DFT results

When BaTm2NiO5 (Immm) is calculated with hybrid DFT (HSE06) (remark: 4f moments left out), the largest magnitude of the magnetisation integrated over one Ni-centred atomic sphere is 1.62 Bohr magnetons. We ran DFT (r2SCAN) on ZrNi₂B₂ (Cmc2₁, No. 36) and found that its unscreened Drude plasma frequency ħω_p is 3.48 eV, its minimum principal-axis bare plasma energy ħω_p,min is 3.18 eV, its energy of the lowest-lying plasmon is 19.81 eV, its quasi-static Q_LSPR (−ε_1/ε_2) at 633 nm is 0.10, its solar absorptance α_s (opaque) is 42 % and its daylight transmittance of a 10 nm film is 24 %. We ran r²SCAN+rVV10 on Ba₄As₂S (I4̄2d, No. 122) and found that its n(S 3p) per atom summed over filled states is 5.4 and its S 3p-band center vs. VBM (occupied states) is -2.49 eV. When ordered TlHg₀.₅Zn₀.₅Cl₃ (C2/m, No. 12) is calculated with r²SCAN+rVV10, the cell volume per atom is 25.8 Å³ per atom. When La₅Y₃Sb₈ (R3̄m, No. 166) is calculated with r²SCAN+rVV10, the closest Y–Sb contact distance is 3.14 Å and the closest La–Sb contact distance is 3.20 Å. When Ba₂NdSbO₆ (Fm3̄m, No. 225) is calculated with DFT (r2SCAN), the n(Ba 5p) per atom summed over filled states is 5.9, the Ba 5p-band center vs. VBM (occupied states) is -10.98 eV, the n(Nd 5d) per atom summed over filled states is 1.5, the Nd 5d-band center vs. VBM (occupied states) is -2.36 eV, the n(Sb 5s) per atom summed over filled states is 0.7 and the Sb 5s-band center vs. VBM (occupied states) is -7.01 eV. When HfZr2Ni4Bi4 (I-42m) is calculated with r²SCAN+SOC, the valence-band spin splitting Δ_v is 42 meV, the valence-band spin-splitting constant is 0.57 eV Å, the energy separation of the spin-split conduction bands is 11 meV and the conduction-band spin-splitting coefficient α is 0.35 eV Å. We ran DFT (r2SCAN) on La₄Ir₃ (I4̄3d, No. 220) and found that its V_zz(La) is -3.73 ×10²¹ V/m², its La quadrupolar asymmetry parameter η_Q is 0.00, its magnitude of e²qQ/h at the La site is 18.6 MHz and its maximum lanthanum nuclear quadrupole resonance (NQR) frequency is 3.98 MHz. We ran hybrid DFT (HSE06) on α-Li₂Te₂O₅ and found that its computed smallest direct band-gap energy E_g,dir is 4.45 eV, its computed band gap in the presence of spin-orbit coupling is 4.42 eV and its computed minimum direct band gap with spin-orbit coupling is 4.42 eV. We ran DFT (r2SCAN) on MgAg2 (Cmcm) and found that its ħω_p is 8.09 eV, its Fermi-surface rms average of v_F is 12.2 ×10⁵ m/s, its resistivity–mean free path product (ρλ) is 9.59 ×10⁻¹⁶ Ω m², its minimum unscreened plasma frequency is 7.87 eV, its max. plasma freq. is 8.48 eV and its ρλ product along the best axis is 8.91 ×10⁻¹⁶ Ω m². When KAg(SO₄)₂ (P1̄, No. 2) is calculated with DFT (r2SCAN), the closest S–O contact distance is 1.45 Å, the closest Ag–O contact distance is 2.02 Å and the closest K–O contact distance is 2.79 Å. We ran DFT (r2SCAN) on CuAl₂O₄ (Cm, No. 8) and found that its cell volume per atom is 9.4 Å³ per atom. When CuAl2O4 (Fd-3m) is measured, the volume is 9.40 Å³/atom (diffraction).